Computed values

According to DFT (r2SCAN), GeInLu2 (No. 38) has a calculated energy gap of 0.0 eV.
According to DFT-LDA, Ag3Hf2Rh (No. 99) has a calculated energy gap of 0.0 eV.
According to r2SCAN+D3(BJ), ScBrCl2 (P1) has a calculated energy gap of 3.6 eV.
At the hybrid DFT (HSE06) level, Al6Si5 (No. 167) (-2.4% equibiaxial strain in (0001), other strain components zero) shows a calculated energy gap of 0.8 eV.
According to optB86b-vdW, Br8CaSr3 (No. 139) (under uniaxial strain of +3% in the [001] direction) has a calculated energy gap of 3.8 eV.
At the hybrid DFT (HSE06) level, PdIn (Pm-3m) (+2.25% uniaxial strain along [111], other dimensions held) shows a calculated energy gap of 0.0 eV. When unstrained PdIn (B2, Pm-3m) is measured, the band gap is 0 eV (a metal, no gap).
At the v2-sregTM level, 33R-CSi (No. 160) shows a calculated energy gap of 2.1 eV. As measured, it has a band gap of 3.0 eV (33R).
At the evGW0@PBEsol level, CdZn4SSe4 (R3m) shows a calculated energy gap of 1.9 eV.
According to LAK, Hf3P4 (I-43d) has a calculated energy gap of 0.0 eV.
According to HSE12s, C4NbSi2Ta (No. 156) (-4.5% equibiaxial strain in (10-10)) has a calculated energy gap of 0.0 eV.
According to hybrid DFT (HSE06), GeSiO4 (I-4) has a calculated energy gap of 6.8 eV.
At the hybrid DFT (HSE06) level, BiLaO6Rh (No. 149) (remark: doubtful) shows a calculated energy gap of 0.4 eV.
According to r2SCAN+D3(BJ), α-Cl2Mg (No. 166) has a calculated energy gap of 6.4 eV. When Cl2Mg (R-3m) is measured, the band gap is 9.2 eV.
At the HISS+SOC level, Ti2AuB2 (Cmmm) shows a calculated energy gap of 0.0 eV.
According to GW (G₀W₀@r2SCAN), I4K2NaRb (No. 10) has a calculated energy gap of 6.2 eV.
At the B3LYP level, C5P4 (No. 161) (external pressure of 0.5 GPa) shows a calculated energy gap of 3.7 eV.
According to hybrid DFT (HSE06), LaMgZn (No. 189) has a calculated energy gap of 0.0 eV.
At the HSE12s level, Al3Cu3Pt2 (No. 189) shows a calculated energy gap of 0.0 eV.
At the HISS level, AgSn2 (No. 140) (in the unit cell of AgIn2) shows a calculated energy gap of 0.0 eV.
According to HISS, AlAsGaN (No. 160) has a calculated energy gap of 0.0 eV.
According to hybrid DFT (HSE06), LiLa2RuO6 (P21/c) (remark: not the ground state) has a calculated energy gap of 2.3 eV.
According to hybrid DFT (HSE06), C4HfMo2Nb (No. 25) has a calculated energy gap of 0.0 eV.
At the HISS level, CdCo2Ge2 (No. 12) shows a calculated energy gap of 0.0 eV.
According to HISS+SOC, L12 AlPt3 (+0.8% equibiaxial strain in (110)) has a calculated energy gap of 0.0 eV.
According to DFT (PBEsol), CdO4Zn3 (No. 160) (in the unit cell of MgZn3O4) (remark: doubtful: the gap is so narrow that the bands may be crossed or inverted) has a calculated energy gap of 0.1 eV. In the lab, CdO4Zn3 (alloy, P63mc) shows a band gap of 2.46 eV (film, near-band-edge luminescence).
At the MS0 level, BaCoMnP2 (No. 119) shows a calculated energy gap of 0.0 eV.
At the DD-RSH-CAM+SOC level, Ag2Cl6SnSr (No. 146) shows a calculated energy gap of 5.6 eV.
According to HSE06+D3(BJ), Zr2SnS5Se (P3m1) has a calculated energy gap of 1.1 eV.
At the DFT (r2SCAN) level, Ti2NP (R3m) shows a calculated energy gap of 0.0 eV.
At the r2SCAN+SOC level, HfRh3Ti2 (No. 123) (in the unit cell of Ti2NbRh3) shows a calculated energy gap of 0.0 eV.
According to BLYP, MoPt4 (No. 87) (+1% equibiaxial strain in (001)) has a calculated energy gap of 0.0 eV.
At the DFT-LDA level, GaHf2In (No. 38) shows a calculated energy gap of 0.0 eV.